First-principles data

## RbGdPdO3 (space group C2/m)
r²SCAN+rVV10 results
largest atomic moment: 6.85 μB
magnetisation: 0.00 T
lead of parallel spins over the best other order: -2 meV per magnetic atom

## F2Gd2OSe (space group P6_3/m)
DFT-r2SCAN results
remark: the magnetic order is undecided
largest atomic moment: 6.87 μB
magnetisation: 0.00 T
lead of parallel spins over the best other order: -2 meV per magnetic atom

## Ca2FeMoO6 (space group P21/c)
r²SCAN+U results
largest atomic moment: 3.45 μB
magnetisation: 0.00 T
lead of parallel spins over the best other order: -8 meV per magnetic atom
lab value: ordered moment 4 μB (for Fe, neutron diffraction), saturation moment per atom 0.36 μB (B-site ordered monoclinic double perovskite, ceramic, 5 K, SQUID magnetometry)

## Ca3CrNi4O32S8 (space group P-1)
r²SCAN+U results
remark: the magnetic order is undecided
largest atomic moment: 3.26 μB
magnetisation: 0.08 T
lead of parallel spins over the best other order: -2 meV per magnetic atom

## AlVW2O8 (space group P2/c)
r²SCAN+U results
largest atomic moment: 1.57 μB
magnetisation: 0.00 T
lead of parallel spins over the best other order: -5 meV per magnetic atom

## Zr15WO32 (space group I-42m)
DFT-r2SCAN results
remark: the magnetic order is undecided
largest atomic moment: 0.91 μB
magnetisation: 0.04 T
lead of parallel spins over the best other order: 0.0 meV per magnetic atom

## S27Sb17 (space group P1)
DFT-r2SCAN results
remark: the magnetic order is undecided
largest atomic moment: 0.09 μB
magnetisation: 0.01 T
size of the spin polarisation at Fermi level: 8 %

## AlGa14MnO24 (space group P1)
DFT-r2SCAN results
remark: the magnetic order is undecided
largest atomic moment: 3.27 μB
magnetisation: 0.11 T
lead of parallel spins over the best other order: 0.0 meV per magnetic atom